WC gives a neutral N vacancy (next to 1 Ge and 2 Si) in GeSi5N8 in I-4 (28-atom cell, from the pure elements) (remark: doubtful: it includes the strain energy of another functional's geometry) a formation energy of 4.42 eV.

PET-OMAD-S (machine-learned potential) predicts that a neutral aluminum-on-hafnium antisite in HfAl3 in #12 (32-atom cell, Hf-rich) has a formation energy of 2.59 eV.

PBEsol gives the (100) surface plane of CaNi2Ge2 in #139 (8.1 Å film) a calculated band gap of 0.00 eV.

PBEsol gives gallium replacing germanium in ordered Ge0.5Si0.5C in #115 (1 in 8) (remark: doubtful: it includes the strain energy of another functional's geometry) a substitution energy E_sub of 1.16 eV.

MACE-MPA-0 (machine-learned potential) predicts that CsTlI2Br in #123 (remark: doubtful: the cell and its end members may not have kept one structure) has an energy relative to the composition-weighted average of CsTlBr3 and CsTlI3 in their Pm-3m forms of 1.043 meV atom⁻¹.

HSE06@PBE predicts that demicheleite-(I) (BiSI) in #62 has a calculated widest band gap in the vicinity of the Fermi level of 2.517 eV and a calculated electronic gap between occupied and empty levels of 2.517 eV. In the lab, BiSI (Pnma) shows a band gap of 1.63 eV (band-edge photoluminescence peak at room temperature).

PBEsol predicts that Ti substituting for La in La2O2Se in P-3m1 (1 in 12) has a lattice constant a of 4.007 Å, a c of 7.077 Å, an avg. dopant–NN distance (4 neighbors) of 1.938 Å and a volumetric strain based on volume per atom of -2.235 %.

PBE+D3 gives a neutral fluorine-site vacancy (next to 1 Mg and 2 Zn) in ordered Mg0.5Zn0.5F2 in #65 (under -2% of biaxial strain in the (001) plane ({001} on the underlying tetragonal axes), 24-atom cell, from the pure elements) (remark: doubtful: a missing or small moment may come from starting with too little spin, or none) a formation energy of 6.15 eV.

MACE-MPA-0 (machine-learned potential) gives ZnAl2Se2Te2 in C2 a bulk modulus B0 of 38 GPa.

PBEsol predicts that niobium replacing tantalum (site 1 of 4) in TaSiC2 in #156 (1 in 12) has a substitution energy E_sub of 0.13 eV.

r2SCAN predicts that GeSiO4 in Pmn21 has a V/N of 8.6 A^3/atom.

PBE gives the (001) surface plane of CsGaS2-mC16 in #15 (13.8 Å film) an EA of 2.59 eV.

PBEsol predicts that Nb2O5 in #59 has a V/N of 13.9 A^3/atom. In the lab, Nb2O5 (C2/c) shows a volume of 11.91 Å³/atom (diffraction).

PBEsol gives the (001) surface of CoCu2 in I4/mmm (16.5 Å film) a workfunction of 4.73 eV.

vdW-DF-cx gives Co3Ni in P4/mmm a V/N of 10.5 A^3/atom.

r2SCAN+D3(BJ) predicts that a 2D slab of In2SbBi in #99 (2 layers) has a workfunction of 4.86 eV.

PBEsol predicts that the (11-20) surface plane of Ga2CS in #160 (7.0 Å film) has an EA of 4.13 eV.

PBE+D3(BJ) predicts that cadmium replacing bismuth in tetragonal BiOI (1 in 8) has a lattice constant a of 3.969 Å, a c of 9.308 Å, an avg. dopant–NN distance (4 neighbors) of 2.392 Å and a volumetric strain based on volume per atom of 0.406 %.

r2SCAN predicts that ordered Ta0.5Nb0.5WAs4 in #8 has an E_form of -0.32 eV atom⁻¹.

PBEsol gives the (010) surface plane of Ta2O5 in #65 (13.0 Å film) an EA of 4.72 eV. Measurements on Ta2O5 (phase not stated) find an electron affinity of 3.2 eV.

PBE gives a neutral zinc-on-lithium antisite (site 2 of 2) in Li6ZnO4 in #137 (44-atom cell) a net spin magnetisation per cell of 0.925 μB and a largest on-site spin moment of 0.145 μB.

LDA predicts that the (110) surface of Ge2N2O in Cmc21 (19.7 Å film) has an EA of 4.59 eV.

rev-vdW-DF2 gives the (100) surface plane of Mn2CuSn in #40 (8.6 Å film) a workfunction of 4.60 eV.

SevenNet-0 (machine-learned potential) predicts that CeNiAs in P63/mmc has an isotropic shear modulus μ (Hill approximation) of 26.82 GPa, a VRH Young's modulus of 74.07 GPa, a c11 of 158.4 GPa, a c12 of 121.7 GPa, a c13 of 73.27 GPa and a c33 of 116.9 GPa.